Computed values

KBr2Cl (R-3m) / r2SCANh / calculated band gap Eg: 3.07 eV
Al4NPAs2 (I-4) / DFT-r2SCAN (remark: without LO-TO splitting) / maximum zone-center phonon frequency (no LO-TO splitting): 583 1/cm
SrSiN2 (I-42d) / DFT-PBEsol / frequency of the lowest Γ-point optical mode (negative values denote imaginary frequencies): 139.8 1/cm / ⟨ε∞⟩: 5.189 / mean long-wavelength refractive index: 2.278 / birefringence n∥ − n⊥ relative to the optic axis: -0.078
zinc-blende MgSe (F-43m), +3% biaxial strain in the (110) plane / PET-OMAD-S (machine-learned potential) / strain energy: 9.697 meV atom⁻¹ / mean in-plane stress σ∥ (positive = tensile): 2.062 GPa
RbY2TlS4 (P-6m2), cell parameters taken from RbY2TlSe4 / DFT-HSE06 / calculated direct band gap: 3.523 eV
RuCu2Al4 (I4/mmm) / DFT-r2SCAN / phonon-limited basal-plane resistivity at 300 K: 30.23 micro-ohm cm / phonon-limited resistivity along the c axis at 300 K: 26.42 micro-ohm cm / electron-phonon coupling strength λ: 0.621 / electronic mean free path at T = 300 K: 4.660 nm
ScHfTi2O4 (P2/m) / WC (remark: doubtful: it includes the strain energy of another functional's geometry) / E_form: -2.70 eV/atom
RbNa2H3 (Immm), uniaxially strained by -0.75% along [001] / DFT (LDA) / strain energy: 0.203 meV atom⁻¹ / axial stress under uniaxial loading (tensile positive): -0.281 GPa
CdZn2SSe2 (Cm), uniaxially strained by +2% along [100] / DFT-r2SCAN / total (electronic + ionic) dielectric constant: 9.7
Ti2Mo2SSe7 (P3m1) / DFT-r2SCAN / mean density of states in a window of roughly ±0.4 eV centred on EF: 0.258 states/eV per atom
Y4RuCu3 (P4/mmm) / DFT-PBEsol / compression modulus: 86 GPa
cubic perovskite BaMoO3 (Pm-3m), +3.6% biaxial strain in the (001) plane, other dimensions held / DFT-PBEsol / frequency of the lowest Γ-point optical mode (negative values denote imaginary frequencies): 113.5 1/cm
SrZrPt2Zn2 (P-3m1) / DFT-r2SCAN / mean density of states in a window of roughly ±0.2 eV centred on EF: 0.635 states/eV per atom / ħω_p (directional average): 4.621 eV / in-plane Drude plasma frequency: 5.392 eV / Drude plasma energy ħω_p along the c axis: 2.432 eV / product of resistivity and electron mean free path, averaged over directions: 13.04 10⁻¹⁶ Ω m² / basal-plane ρλ: 10.04 10⁻¹⁶ Ω m²
Cu3N (copper nitride) (Pm-3m), biaxially strained by +2.4% in the (110) plane, cell otherwise fixed / HISS / calculated band gap Eg: 1.37 eV; vs experiment: unstrained Cu3N (anti-ReO3, Pm-3m): optical gap 1.92 eV (UV-vis absorption)
Ag2AlSn (P4/mmm) / r2SCAN+SOC / atomic volume: 19.0 Å³ per atom
MgAgAlTe3 (Cm) / PET-OMat-S (machine-learned potential) / shear modulus (VRH average): 14.02 GPa / Young's modulus (Voigt–Reuss–Hill average): 37.48 GPa / polycrystalline Poisson's ratio ν (Hill average): 0.336 / longitudinal wave velocity of the polycrystalline aggregate: 3.512 km s⁻¹ / shear sound speed (polycrystalline): 1.745 km s⁻¹ / θD from elastic constants: 182.6 K
HfSiS4 (I41/amd) / BEEF-vdW / atomic volume: 21.1 Å³ per atom
Sc2NiZn (Amm2), on the lattice of Y2NiZn / SevenNet-l3i5 (machine-learned potential) (remark: without LO-TO splitting) / maximum zone-center phonon frequency (no LO-TO splitting): 196 1/cm
ScBiO3 (Cc), +1.5% equibiaxial strain in (001) / DFT-r2SCAN / atomic volume: 14.1 Å³ per atom; vs experiment: unstrained ScBiO3 (C2): volume 13.73 Å³/atom (diffraction)
InAlGa2As4 (Amm2) / DFT-r2SCAN / frequency of the lowest Γ-point optical mode (negative values denote imaginary frequencies): 50.62 1/cm
In4GaN5 (I-4) / DFT-PBEsol / frequency of the lowest Γ-point optical mode (negative values denote imaginary frequencies): 121.0 1/cm
MgHgS2 (P3m1) / PET-OMAD-S (machine-learned potential) (remark: without LO-TO splitting) / maximum zone-center phonon frequency (no LO-TO splitting): 327 1/cm
YCuS2 (P2/m) / PET-OMAD-S (machine-learned potential) / compression modulus: 72 GPa
ScCu2GaO4 (P-3m1) / DFT-r2SCAN (remark: without LO-TO splitting) / maximum zone-center phonon frequency (no LO-TO splitting): 756 1/cm